With r²SCAN+U, we obtain for Cs3CoO5 (P-1) a cell volume per atom of 22 Å³ per atom.

Calculations on AlBe3Ni2 (P6/mmm) with r2SCAN yield a cell volume per atom of 10 Å³ per atom.

With r2SCAN, we obtain for magnesium sesquicarbide (Mg2C3) (C2/m) a cell volume per atom of 11 Å³ per atom.

Calculations on double perovskite IrNiLu2O6 with r²SCAN+U yield a cell volume per atom of 11 Å³ per atom.

With PBE, we obtain for BeNbSi (P4/nmm) a cell volume per atom of 13 Å³ per atom.

Calculations on VCr2O3Cl3 (Pmmn) with PBE yield a cell volume per atom of 18 Å³ per atom.

Calculations on Sc4NiC2O (Pmma) (no spin) with r2SCAN yield a cell volume per atom of 14 Å³ per atom.

Calculations on K2Cr3S4 (Fmmm) with r²SCAN+rVV10 yield a cell volume per atom of 22 Å³ per atom.

With HSE06+D3, we obtain for ordered SnSe0.75S0.25 (Pm) a cell volume per atom of 25 Å³ per atom.

Experiment gives RbBF4 (Pnma) a volume of 15.61 Å³/atom (diffraction). Calculations on rubidium tetrafluoroborate (RbBF4) (I4_1/amd) with PBE yield a cell volume per atom of 16 Å³ per atom.

Calculations on Rh3Sc2Ge (P6_3/mmc) with r2SCAN yield a cell volume per atom of 16 Å³ per atom.

Calculations on Sn2Ni3Ti2 (P-4m2) with PBE yield a cell volume per atom of 16 Å³ per atom.

Calculations on Mg7NiO8 (P4/mmm) with r²SCAN+U yield a cell volume per atom of 9 Å³ per atom.

Calculations on Tl4RbF5 (I4/m) with r2SCAN yield a cell volume per atom of 22 Å³ per atom.

With r²SCAN+rVV10, we obtain for Cu3BrCl2 (P3m1) a cell volume per atom of 20 Å³ per atom.

With r²SCAN+rVV10, we obtain for LaTh2PS4 (Pnma) a cell volume per atom of 24 Å³ per atom.

With r2SCAN, we obtain for Lu2NbO6H (P-1) (NM calculation) a cell volume per atom of 11 Å³ per atom.

Calculations on LuCs3Sb2 (Ibam) with r2SCAN yield a cell volume per atom of 50 Å³ per atom.

With HSEsol, we obtain for TlCsBr3 (Fm-3m) a cell volume per atom of 38 Å³ per atom.

With r2SCAN, we obtain for Au4Cs (Cmcm) a cell volume per atom of 34 Å³ per atom.

With r²SCAN+U, we obtain for ReFeNiO6 (P4_2nm) a cell volume per atom of 11 Å³ per atom.

Calculations on ordered Ba0.5Sr0.5CuO2 (I4/mmm) with PBE yield a cell volume per atom of 15 Å³ per atom.

With PBE, we obtain for Na4UO5 (I4/m) a cell volume per atom of 14 Å³ per atom.

With r²SCAN+U, we obtain for Ni4Li3O8 (C2/m) a cell volume per atom of 9 Å³ per atom.